Q: What does PET-OMat-S (machine-learned potential) give for RbKCl2F12 in R-3 (-1% biaxial strain in the (11-20) plane)?
A: The mean atomic volume is 15.9 A^3/atom.

Q: What does rigid-ion Morse (force field) give for ZrO2 in P4_2/nmc (remark: doubtful)?
A: The mean atomic volume is 11.0 A^3/atom.
In the lab, it shows a volume of 11.13 Å³/atom (diffraction).

Task: estimate the MS2 result for TlBa2PCl2 in P-6m2 (+4.5% biaxial strain parallel to (0001)).
Answer: mean atomic volume 36.9 A^3/atom

Q: What does HSE06 give for Ni3Sn-type SnMn3 (at p = 2 GPa)?
A: The mean atomic volume is 17.9 A^3/atom.
When SnMn3 (P63/mmc) at ambient pressure is measured, the volume is 15.77 Å³/atom (diffraction).

Q: What does rVV10 give for beta-acetonitrile (C2H3N) (at p = 6 GPa)?
A: The mean atomic volume is 7.5 A^3/atom.
In the lab, C2H3N (Cmc21) at ambient pressure shows a volume of 10.74 Å³/atom (206 K, diffraction).

Q: What does GFN1-xTB (tight binding) give for ordered W0.5Mo0.5S2 in Cm (remark: doubtful: it relaxed to a cell whose proportions differ from the given one's by over 8%)?
A: The mean atomic volume is 17.2 A^3/atom.

Q: What does rVV10 give for C2H2N6O4 in P21/c (at 4 GPa)?
A: The mean atomic volume is 9.4 A^3/atom.
In experiments on C2H2N6O4 (P21/c) at ambient pressure, the volume is 11.47 Å³/atom (293 K, diffraction).

Q: What does PET-OMat-S (machine-learned potential) give for hexagonal WC in P-6m2 (-1.5% uniaxial strain along [11-20])?
A: The mean atomic volume is 10.5 A^3/atom.
In the lab, unstrained WC (P-6m2) shows a volume of 10.32 Å³/atom (diffraction).

Q: What does PBEsol give for ordered SrTe0.25Se0.75 in I4/mmm?
A: The mean atomic volume is 31.4 A^3/atom.

Q: What does PET-MAD-S 1.6 (machine-learned potential) give for Hf3Ru in Pm-3n?
A: The mean atomic volume is 19.2 A^3/atom.

Task: estimate the r2SCAN+rVV10 result for Mo2ZrS3Te3 in P3m1.
Answer: mean atomic volume 23.1 A^3/atom

Task: estimate the r2SCAN result for GaInO3 in R3m.
Answer: mean atomic volume 12.2 A^3/atom
Measurements on GaInO3 (P63/mmc) find a volume of 11.42 Å³/atom (diffraction).

Task: estimate the r2SCAN result for Al3Pu in Pm-3m (+3% biaxial strain parallel to (001)).
Answer: mean atomic volume 19.8 A^3/atom

Q: What does SevenNet-0+D3(BJ) (machine-learned potential) give for ε-Bi2O3 (uniaxial [100] strain of -1%)?
A: The mean atomic volume is 17.1 A^3/atom.
Experiment gives unstrained Bi2O3 (Pccn) a volume of 17.62 Å³/atom (293 K, diffraction).

Q: What does HSE06 give for Na3Mn2AsO6 in C2/m?
A: The mean atomic volume is 11.1 A^3/atom.

Task: estimate the rVV10 result for C12H4I4Se2S4 in P-1 (at p = 2 GPa).
Answer: mean atomic volume 16.3 A^3/atom

Q: What does rVV10 give for TaZr2S5Te in Cm (-1% biaxial strain parallel to (001))?
A: The mean atomic volume is 23.4 A^3/atom.

Q: What does HSE06 give for Pb6SSeTe4 in Cm?
A: The mean atomic volume is 32.6 A^3/atom.

Q: What does r2SCAN+D3(BJ) give for C4H16B5NO11 in P1 (+0.75% biaxial strain in the (001) plane) (remark: doubtful: the cell isn't fully relaxed)?
A: The mean atomic volume is 9.2 A^3/atom.
In the lab, unstrained C4H16B5NO11 (P1) shows a volume of 9.50 Å³/atom (120 K, diffraction).

Task: estimate the MACE-MPA-0+D3(BJ) (machine-learned potential) result for GdCsO2 in P6_3/mmc (+4.5% biaxial strain parallel to (0001)).
Answer: mean atomic volume 20.1 A^3/atom

Q: What does PBEsol give for Ga4In3Sb4As3 in R3m?
A: The mean atomic volume is 28.5 A^3/atom.

Q: What does r2SCAN+D3(BJ) give for Bi4Ge3O12 in I4/mmm (+4.5% uniaxial strain along [110])?
A: The mean atomic volume is 12.0 A^3/atom.
Experimentally, unstrained Bi4Ge3O12 (I-43d) has a volume of 15.34 Å³/atom (diffraction).

Task: estimate the PBEsol result for TaV3B4 in Cm (Cm order).
Answer: mean atomic volume 9.5 A^3/atom

Q: What does r2SCAN give for Rb3NbO4 in I-42m (+3% biaxial strain in the (100) plane)?
A: The mean atomic volume is 24.9 A^3/atom.

Task: estimate the r2SCAN result for MnO in Cm (at 2 GPa).
Answer: mean atomic volume 12.7 A^3/atom
Measurements on MnO (Fm-3m) at ambient pressure find a volume of 10.98 Å³/atom (diffraction).

Q: What does PBEsol give for In2Au6Co in C2/m?
A: The mean atomic volume is 17.2 A^3/atom.

Q: What does r2SCAN give for OsKRbO2F4 in Cm (at p = 16 GPa)?
A: The mean atomic volume is 12.3 A^3/atom.

Q: What does PET-OMat-S (machine-learned potential) give for UO3 in P6/mmm?
A: The mean atomic volume is 13.7 A^3/atom.
As measured, UO3 (Pm-3m) has a volume of 17.82 Å³/atom (diffraction).

Task: estimate the HSE06+D3 result for XeF2 in I4/mmm.
Answer: mean atomic volume 23.0 A^3/atom

Task: estimate the r2SCAN result for Li2AgSb in Amm2.
Answer: mean atomic volume 24.8 A^3/atom
In the lab, Li2AgSb (F-43m) shows a volume of 17.83 Å³/atom (diffraction).

Task: estimate the r2SCAN result for In2Ni5 in Cccm (+3% biaxial strain parallel to (001)).
Answer: mean atomic volume 13.7 A^3/atom

Task: estimate the MACE-MPA-0 (machine-learned potential) result for BiPbCa2O6 in R3 (-1.5% biaxial strain parallel to (10-10)).
Answer: mean atomic volume 14.8 A^3/atom